We ran DFT (PBEsol) on Pb3GeO5 in P21 and found that its elastic shear modulus is 24 GPa and its elastic modulus (E) is 56 GPa.
We ran r2SCAN meta-GGA on Ho₁₁Ni₄Al₉ in #65 and found that its elastic shear modulus is 46 GPa and its elastic modulus (E) is 115 GPa.
We ran r2SCAN meta-GGA on La₂Zr₂O₅S₂ in #139 and found that its elastic shear modulus is 53 GPa and its elastic modulus (E) is 139 GPa.
We ran r2SCAN+rVV10 on Cu₃HgTe₂ in #12 and found that its elastic shear modulus is 9 GPa and its elastic modulus (E) is 25 GPa.
We ran r2SCAN meta-GGA on Sc₂Cu₂In in #127 and found that its elastic shear modulus is 47 GPa and its elastic modulus (E) is 120 GPa.
We ran r2SCAN meta-GGA on Y₂V₂O₇ in #227 and found that its elastic shear modulus is 95 GPa and its elastic modulus (E) is 247 GPa.
When delafossite CuScO2 in R-3m is calculated with DFT (PBEsol), the elastic shear modulus is 47 GPa and the elastic modulus (E) is 128 GPa.
When AgBSe2 in C2 is calculated with r2SCAN+rVV10, the elastic shear modulus is 17 GPa and the elastic modulus (E) is 48 GPa.
When LiCoMnO₄ in #74 is calculated with r2SCAN meta-GGA, the elastic shear modulus is 81 GPa and the elastic modulus (E) is 208 GPa.
We ran r2SCAN meta-GGA on MnCo₃Ge₂ in #51 and found that its elastic shear modulus is 62 GPa and its elastic modulus (E) is 166 GPa.
We ran r2SCAN meta-GGA on Na₄TiO₄ in #2 and found that its elastic shear modulus is 29 GPa and its elastic modulus (E) is 75 GPa.
When SnV2O6 in P-31m is calculated with r2SCAN meta-GGA, the elastic shear modulus is 114 GPa and the elastic modulus (E) is 291 GPa.
When TaNb₄Sb₄ in #87 is calculated with r2SCAN+rVV10, the elastic shear modulus is 60 GPa and the elastic modulus (E) is 153 GPa.
In experiments on Cu2MnAl (Fm-3m), the shear modulus is 50.9 GPa (300 K, Hill average of the elastic constants measured by Michelutti et al.) and the Young's modulus is 132.2 GPa (300 K, Hill average of the elastic constants measured by Michelutti et al.). We ran r2SCAN meta-GGA on L21 Cu₂MnAl and found that its elastic shear modulus is 54 GPa and its elastic modulus (E) is 143 GPa.
When La₂TeBr₂ in #166 is calculated with r2SCAN+rVV10, the elastic shear modulus is 11 GPa and the elastic modulus (E) is 29 GPa.
We ran r2SCAN meta-GGA on LiTbSb₂ in #129 and found that its elastic shear modulus is 34 GPa and its elastic modulus (E) is 84 GPa.
We ran r2SCAN+rVV10 on KAgCO₃ in #73 and found that its elastic shear modulus is 19 GPa and its elastic modulus (E) is 50 GPa.
When Zn₂TeS in #8 is calculated with r2SCAN meta-GGA, the elastic shear modulus is 30 GPa and the elastic modulus (E) is 77 GPa.
We ran r2SCAN+U on K2Ni3F8 in C2/m and found that its elastic shear modulus is 18 GPa and its elastic modulus (E) is 49 GPa.
When InGaAsP in #160 is calculated with r2SCAN+rVV10, the elastic shear modulus is 38 GPa and the elastic modulus (E) is 98 GPa.
We ran r2SCAN meta-GGA on Y₂MnFeO₆ in #14 and found that its elastic shear modulus is 83 GPa and its elastic modulus (E) is 218 GPa.
We ran r2SCAN meta-GGA on Sc₂Au₃Ga₅ in #36 and found that its elastic shear modulus is 42 GPa and its elastic modulus (E) is 111 GPa.
When GeSiTe₃ in #162 is calculated with r2SCAN meta-GGA, the elastic shear modulus is 10 GPa and the elastic modulus (E) is 27 GPa.
When MnGa₂O₄ in #227 is calculated with r2SCAN meta-GGA, the elastic shear modulus is 69 GPa and the elastic modulus (E) is 183 GPa.